## Zr₃FeRh₂ (space group P4/mmm)
PET-OMat-S (machine-learned potential) results
volume: 17.3 Å³ per atom

## ScRhGa₅ (space group P4/mmm)
DFT (PBEsol) results
volume: 16.5 Å³ per atom

## Ni3In2Sn (space group R32)
hybrid DFT (HSE06) results
volume: 17.2 Å³ per atom

## ordered Ba₀.₅Sr₀.₅CaOTe (space group P3m1)
r²SCAN+D3(BJ) results
volume: 29.1 Å³ per atom

## In₂AlBAs₄ (space group Amm2)
vdW-DF3-opt1 results
volume: 22.7 Å³ per atom

## VPd₃Au₂ (space group Cmmm)
DFT (r2SCAN) results
remark: not the ground state
volume: 15.6 Å³ per atom

## PtSe (space group R3m), +2% biaxial strain in the (0001) plane
DFT (r2SCAN) results
volume: 19.6 Å³ per atom

## Hf₃Au (space group Pm-3n)
PET-OMAD-S (machine-learned potential) results
volume: 19.8 Å³ per atom

## Mg₄CuAl (space group I422)
DFT (LDA) results
volume: 18.9 Å³ per atom

## ordered In₀.₄Ga₀.₂Al₀.₄As (space group Imm2)
DFT (PBEsol) results
volume: 24.8 Å³ per atom

## SeO2 (space group C2/c)
BEEF-vdW results
volume: 17.2 Å³ per atom
experiment: SeO2 (P42/mbc): volume 14.75 Å³/atom (286 K, diffraction)

## TiPdAuIn (space group F-43m)
DFT (r2SCAN) results
volume: 17.2 Å³ per atom

## Co₄Ga₃Ge (space group P4/mmm), +1% uniaxial strain along [110]
HSE12s results
volume: 14.8 Å³ per atom

## ordered Sr₀.₅Ca₁.₅HgGe (space group P-4m2)
MACE-MPA-0 (machine-learned potential) results
volume: 26.9 Å³ per atom

## VW2CN2 (space group Amm2)
DFT (PBEsol) results
volume: 9.6 Å³ per atom

## SnSiSe₃ (space group R-3)
DFT (r2SCAN) results
remark: doubtful: it relaxed to a cell whose proportions differ from the given one's by over 8%
volume: 27.1 Å³ per atom

## Ag₂HgSnSTe₃ (space group Cm), at 4 GPa
DFT (PBEsol) results
volume: 27.4 Å³ per atom

## Mg4ZnSe2Te3 (space group R3m)
DFT (LDA) results
volume: 29.0 Å³ per atom

## Mo₂PtNi (space group P4/mmm)
DFT (r2SCAN) results
volume: 14.1 Å³ per atom

## Al₃As₂N (space group Cmc2₁)
DFT (PBEsol) results
volume: 17.6 Å³ per atom

## CaAuAgGe2 (space group F222)
vdW-DF2 results
volume: 23.5 Å³ per atom

## Ni₃S (space group Cmcm), +4.5% biaxial strain in the (001) plane
hybrid DFT (HSE06) results
volume: 11.7 Å³ per atom

## chalcopyrite MgSiAs₂ (space group I-42d), -1.5% biaxial strain in the (001) plane
DFT (LDA) results
volume: 22.7 Å³ per atom

## Rb2BiIO6 (space group Fm-3m)
PBE0 results
volume: 15.0 Å³ per atom